Calculated properties

Q: What does r2SCAN give for Ti3SiN2 in No. 194?
A: The density of states within about 0.4 eV of the Fermi level is 0.378 states/eV per atom.

Q: What does WC give for KAsO3 in No. 148?
A: The calculated smallest direct gap is 3.529 eV.

Task: estimate the HLE17 result for AlZn2SbSO5 in P1.
Answer: calculated band gap 1.42 eV

Q: What does MS2 give for MoCr2Al in No. 225 (remark: doubtful)?
A: The density of states within about 0.2 eV of the Fermi level is 0.165 states/eV per atom, the mean Fermi velocity is 2.834 10⁵ m/s, the spin polarisation near the Fermi level is -90.62 % and the largest spin moment on one atom is 1.853 μB.

Q: What does PBEsol give for PdNiP in No. 189 (remark: without LO-TO splitting)?
A: The highest zone-center phonon is 346 cm-1.

Q: What does HLE16 give for wurtzite MgTe (-2% strain applied along the [11-20] axis)?
A: The calculated smallest direct gap is 3.359 eV.
Experimentally, unstrained MgTe (β, wurtzite, P63mc) has a band gap of 3.49 eV (direct).

Task: estimate the DD-RSH-CAM result for CsRbMg3SiAs4 in No. 3 (+3% shear deformation between [010] and [100]).
Answer: calculated band gap 2.06 eV

Q: What does r2SCAN+rVV10 give for Ta3Nb3Ir2 in No. 155 (remark: doubtful: it includes the strain energy of another functional's geometry)?
A: The formation energy is -0.52 eV/atom.

Task: estimate the PET-OMat-S (machine-learned potential) result for MgAgAs-type TiPtGe (under 12 GPa pressure).
Answer: volume 16.7 Å³/atom

Q: What does r2SCAN give for Ga6SbAs5 in No. 8?
A: The formation energy is -0.27 eV/atom.

Task: estimate the PET-OMAD-S (machine-learned potential) result for Sc4SiSe3 in I4/mmm (+2% uniaxial strain along [100], other dimensions held).
Answer: lowest optical phonon at the zone centre (negative if imaginary) 88.85 cm⁻¹

Task: estimate the r2SCAN+rVV10 result for MgSiO3 in No. 11.
Answer: formation energy -3.09 eV/atom
Experimentally, MgSiO3 (orthoenstatite, Pbca) has a formation enthalpy of -1546.3 kJ/mol, or -3.2052 eV/atom (298 K, calorimetry).

Q: What does MS-B86bl give for Y2TiAl9 in P-3m1?
A: The density of states within about 0.4 eV of the Fermi level is 0.331 states/eV per atom and the energy of mixing from YAl3 and TiAl3 in the Pm-3m structure is 19.85 meV/atom.

Task: estimate the GFN1-xTB (tight binding) result for InGaP2 in No. 156 (-1.5% strain applied along the [1-100] axis).
Answer: energy relative to the unstrained cell 1.541 meV/atom and uniaxial stress, positive in tension -1.356 GPa

Task: estimate the HSE12s+SOC result for SnPbGe2Te6 in No. 149 ((0001)-plane biaxial strain: +1%, cell clamped out of plane).
Answer: calculated band gap 0.00 eV

Task: estimate the MS0 result for ZrNbAl4 in No. 216 (-0.5% (001) biaxial strain).
Answer: density of states within about 0.2 eV of the Fermi level 0.356 states/eV per atom, energy relative to the unstrained cell 0.839 meV/atom and mean in-plane stress, positive in tension -1.513 GPa

Task: estimate the PBEsol result for ZrNiCuAl in F-43m.
Answer: formation energy -0.52 eV/atom

Task: estimate the LDA result for MnAgZnIn in P4mm (-2.25% uniaxial strain along [110], other dimensions held).
Answer: magnetic moment 0.84 μB/atom

Task: estimate the AM05 result for WAl5 in No. 155.
Answer: volume 15.1 Å³/atom

Task: estimate the PBEsol result for Hf2MnRh in No. 123 (-1.6% strain applied along the [110] axis).
Answer: density of states within about 0.2 eV of the Fermi level 0.292 states/eV per atom, mean Fermi velocity 3.804 10⁵ m/s, energy relative to the unstrained cell 2.541 meV/atom and uniaxial stress, positive in tension -3.186 GPa

Task: estimate the r2SCAN+rVV10 result for ZrSnSe4 in No. 12.
Answer: mean distance from the Sn site to its 6 nearest neighbours 2.720 Å

Task: estimate the PET-OMat-S (machine-learned potential) result for AuAgIn in No. 129.
Answer: volume 20.0 Å³/atom

Task: estimate the r2SCAN result for Pd9MgZn2 in No. 164.
Answer: density 10.45 g/cm³, mean distance to the nearest neighbour 2.722 Å, lattice constant a 5.507 Å, lattice constant c 6.731 Å, mean distance from Zn to its 12 nearest neighbours 2.746 Å and mean distance from Mg to its 12 nearest neighbours 2.764 Å

Q: What does HSE06 give for SnNb2O6 in C2/c (-1.2% uniaxial strain along [100])?
A: The calculated band gap is 2.49 eV.
In the lab, unstrained SnNb2O6 (C2/c) shows an optical gap of 2.33 eV (roughly, with about 2.45 eV in most powders from a flux, at an unstated temperature, by diffuse reflectance).

Q: What does rVV10 give for Pt4S2Se5Te in No. 156 (+0.5% (0001) biaxial strain) (remark: without LO-TO splitting)?
A: The highest zone-center phonon is 281 cm-1.

Q: What does PBEsol give for Ba2SrCa7Zn2 in I4mm (remark: without LO-TO splitting)?
A: The highest zone-center phonon is 177 cm-1.

Q: What does MACE-MPA-0 (machine-learned potential) give for Cs2LaAgBr6 in No. 225?
A: The shear modulus (Hill average) is 6.55 GPa, the Young's modulus (Hill average) is 17.65 GPa, the elastic constant C11 is 27.20 GPa, the elastic constant C12 is 15.12 GPa, the elastic constant C44 is 6.92 GPa and the Poisson's ratio (Hill average) is 0.346.

Q: What does r2SCAN+D3(BJ)-ATM give for Nb5In in No. 123 ((001)-plane biaxial strain: +3.6%, cell clamped out of plane)?
A: The calculated band gap is 0.00 eV.

Task: estimate the AM05 result for SiC in No. 156 (+3% strain applied along the [11-20] axis).
Answer: energy relative to the unstrained cell 12.68 meV/atom and uniaxial stress, positive in tension 12.92 GPa

Task: estimate the HSE06+BSE result for GaAl2N3 in No. 139 (+1.6% (001) biaxial strain).
Answer: binding energy of the lowest direct exciton 0.283 eV, energy of the lowest bright exciton 4.288 eV and refractive index at 589 nm with excitons 2.400
In the lab, GaAl2N3 (alloy, P63mc) shows a refractive index of 2.176 (film, in the basal plane, prism coupling at 632.8 nm).

Q: What does HSE06 give for emplectite (CuBiS2) (-2.4% [001] uniaxial strain, lateral dimensions fixed)?
A: The calculated smallest direct gap is 1.446 eV.
As measured, unstrained CuBiS2 (Pnma) has a band gap of 1.65 eV (approximate value).

Task: estimate the r2SCAN+D3(BJ)-ATM result for Zn4SSe2Te in No. 25.
Answer: highest zone-centre vibration of the computed cell 305.4 cm⁻¹